First-principles data

[DFT (PBEsol)] ordered CaAuAs0.25P0.75 [Imm2, no. 44]: average volume per atom = 20.6 Å³ per atom
[HISS] zircon-type bismuth vanadate, (001) biaxial strain, ε = +2.25%: average volume per atom = 14.5 Å³ per atom [observed: unstrained BiVO4 (I41/amd): volume = 14.63 Å³/atom (diffraction)]
[r2SCAN+D3(BJ)] Cl6Cu2Sn [R3, no. 146], (0001) biaxial strain, ε = -1.5%: average volume per atom = 22.4 Å³ per atom
[PET-OMat-S (machine-learned potential)] NbP2Sb2Ti3 [P3m1, no. 156], uniaxial strain ε = -1.5% along [0001]: average volume per atom = 18.3 Å³ per atom
[hybrid DFT (HSE06)] BaRh2Sn [R-3m, no. 166], uniaxial strain ε = +0.75% along [0001]: average volume per atom = 24.8 Å³ per atom
[rigid-ion Morse (force field)] ordered BaSi0.5Ge0.5O3 [P2_1, no. 4]: average volume per atom = 17.1 Å³ per atom
[DFT (r2SCAN)] YZnAsO [P4/nmm]: average volume per atom = 17.2 Å³ per atom
[HSE12s] Al3PdTi2 [R-3m, no. 166]: average volume per atom = 15.7 Å³ per atom